W2AlC (20-21) surface (P6_3/mmc, #194) / DFT (r2SCAN) (remark: perhaps lowered by a distortion) / surface energy per unit area 2.1 J/m^2
WMo6Be6B8 (P6_3/m, #176), pH: 7 / a Pourbaix diagram (r2SCAN, with tabulated energies of ions and oxides) / Pourbaix decomposition energy at pH 7 and 0 V 2.01 eV per atom / atomic fraction lost to dissolution or gas evolution at pH 7 and 0 V (excluding O and H) 29 % / PBR based on oxygen-containing solid products (pH 7, 0 V) 2.4
UCo2AsN (Cmcm, #63) / DFT (r2SCAN) / largest local moment 1.71 Bohr magnetons / magnetization 0.00 T / absolute spin polarisation at the Fermi level 25 %
DyRuSi2 (Pbcm, #57) / DFT (r2SCAN) / modulus of rigidity 64 GPa / E-modulus 167 GPa
YSc4SbAs4 (I4/m, #87) / DFT (r2SCAN) / calculated electronic band gap 0.0 eV
TeO2 (C2/c, #15) / r2SCAN+rVV10 / modulus of rigidity 24 GPa / E-modulus 61 GPa [observed: TeO2 (P41212): Young's modulus = 45 GPa; TeO2 (amorphous): shear modulus = 20.6 GPa (298 K, ultrasonic)]
beta-Si3N4 (P63/m), interstitial H / DFT (r2SCAN) (remark: in a cell of 28 atoms) / binding energy of an extra hydrogen atom to the host lattice -2.43 eV / lattice volume expansion due to a single hydrogen interstitial 0.5 Å^3
Ba3WO6 (P2_1/c, #14) / DFT (r2SCAN) / density 6.77 g/cm³ / decomposition energy (negative if stable) 27 meV atom⁻¹ / atomisation energy per atom 6.03 eV per atom